Calculated properties

tetragonal Ni2Pd2Pt5 (space group I4/mmm), (109) surface plane by r2SCAN meta-GGA → E_surf 1.70 J/m²
monoclinic lead dioxide (space group P2/m) by r2SCAN meta-GGA → V/N 15.7 Å3/atom [expt.: PbO2 (P42/mnm): volume 13.87 Å³/atom (diffraction)]